Simulation summary

cubic barium zirconate, under 12 GPa pressure; GGA-PBE (remark: without LO-TO splitting); highest Γ-point phonon frequency 558 cm⁻¹ [lab value: BaZrO3 (cubic perovskite, Pm-3m) at ambient pressure: highest zone-centre phonon 516 cm⁻¹ (single crystal, infrared reflectivity with Kramers-Kronig analysis)]
magnesium titanate (MgTiO3) (No. 12), +1.5% biaxial strain parallel to (001); MACE-MPA-0+D3(BJ) (machine-learned potential); E(ε) − E(0) 3.981 meV per atom; average in-plane normal stress (+ tensile, − compressive) 3.875 GPa
hafnium indium carbide MAX phase; GGA-PBEsol; formation enthalpy -0.79 eV atom⁻¹
Li2TaNbO6 (R-3), +1.5% uniaxial strain along [1-100], other dimensions held; GGA-PBE (remark: doubtful); hole eff. mass (directional harmonic avg.) 1.891 m_0